Simulation summary

Crystal; Space group; System; Theory; Result; measured
ScIrSi; Pnma, orthorhombic; -; DFT (PBE); net spin moment 0.00 Bohr magnetons per atom; -
ZrIBr; Pmma; -; HSE06 hybrid DFT; theoretical E_gap 0.95 eV; -
YMoF6; Fm-3m, cubic; -; r²SCAN+U; net spin moment 0.00 Bohr magnetons per atom; -
Cu4NiSi2S7; P1; -; r2SCAN meta-GGA; volume per atom 17.4 Å^3/atom; Cu4NiSi2S7 (C2): volume 17.69 Å³/atom (diffraction)
SrMn2O4; P2_1/m, monoclinic; -; r²SCAN+U+rVV10; theoretical E_gap 1.97 eV; -
MnPtSi; Pnma, orthorhombic; non-spin-polarized; r2SCAN meta-GGA; formation energy per atom -0.21 eV per atom; -
IrBe2; I4/mmm, tetragonal; -; r2SCAN meta-GGA; "density 11.58 g cm⁻³; energy relative to competing phases 46 meV atom⁻¹; cohesive energy 5.47 eV per atom; DOS at the Fermi level 0.19 per eV per atom"; -
M'-HoTaO4; -; -; DFT (PBE); "density 9.12 g cm⁻³; energy relative to competing phases -57 meV atom⁻¹"; -
NaCr3S3; P63/m; -; r²SCAN+rVV10; net spin moment 0.00 Bohr magnetons per atom; -
FeP2O6; C2/c, monoclinic; -; r²SCAN+U; "density 3.37 g cm⁻³; energy relative to competing phases -35 meV atom⁻¹"; -
Cd2OS; Pmn21; -; HSE06 hybrid DFT; "theoretical Eg^dir 0.85 eV; density 5.61 g cm⁻³; energy relative to competing phases 69 meV atom⁻¹"; -
Pd3AuCd4; P4/mmm; -; r2SCAN meta-GGA; net spin moment 0.00 Bohr magnetons per atom; -
NaV4O5; P1, triclinic; -; r²SCAN+U; net spin moment 0.00 Bohr magnetons per atom; -
Ti3Ru2Os3Be2; R-3m, rhombohedral; -; r2SCAN meta-GGA; "G-modulus 94 GPa; Young modulus 250 GPa"; -
Si2ON2; Cmc2_1, orthorhombic; -; DFT (PBE); K0 131 GPa; -
Rb2Pb2O3; I2_13, cubic; -; r2SCAN meta-GGA; high-frequency dielectric constant ε∞ (r2SCAN) 4.51; -
La4Cd2As5; P-3m1; -; r2SCAN meta-GGA; "density 6.31 g cm⁻³; energy relative to competing phases 15 meV atom⁻¹; cohesive energy 4.30 eV per atom; DOS at the Fermi level 0.26 per eV per atom"; -
SrPbTe2; R-3m, rhombohedral; -; r2SCAN meta-GGA; "density 6.25 g cm⁻³; energy relative to competing phases 24 meV atom⁻¹; cohesive energy 3.54 eV per atom"; -
Fe2CrO3F3; R-3, rhombohedral; element: Fe; r²SCAN+U+V; "average linear-response Hubbard U (r2SCAN) 5.09 eV; r2SCAN linear-response inter-site V averaged over the ligands 0.91 eV"; -
tetragonal BiOI; -; -; DFT (PBEsol); "temperature coefficient of the bandgap dE_g/dT around 300 K, excluding thermal expansion -0.490 meV/K; electronic part of the relative permittivity from the PBEsol functional 7.6; ε0 (PBEsol) 38.3; average polar phonon energy (PBEsol) 27 meV"; -
KBaBi2O6; Fm-3m; -; r2SCAN meta-GGA; theoretical E_gap 0.00 eV; -
LiBa2AlSi2; Imm2, orthorhombic; -; r2SCAN meta-GGA; theoretical E_gap 0.00 eV; -
MnFeCl4; P-42_1m, tetragonal; -; r²SCAN+U; formation energy per atom -1.40 eV per atom; -
RaPtF6; R-3m, rhombohedral; -; r²SCAN+rVV10; net spin moment 0.00 Bohr magnetons per atom; -